{"formula": "tetragonal Na2Mn2AsSb", "sg": "P4mm", "case": "-2.25% biaxial strain in the (001) plane", "xc": "RPBE", "largest spin moment on one atom [μB]": 3.357}
{"formula": "WMoSe4", "case": "2D slab, +2.4% biaxial strain in its plane", "xc": "HSE06@PBE", "remark": "doubtful: the step to a band edge, which was taken from another method's bands, may not hold here", "electron affinity [eV]": 3.55}
{"formula": "tetragonal LaC2", "case": "+1.6% uniaxial strain along [001]", "xc": "WC", "volume [Å³/atom]": 16.6, "measured": "unstrained LaC2 (I4/mmm): volume 16.95 Å³/atom (diffraction)"}
{"formula": "hexagonal GeSiO4", "sg": "P6_3", "xc": "r2SCAN", "volume [Å³/atom]": 16.5}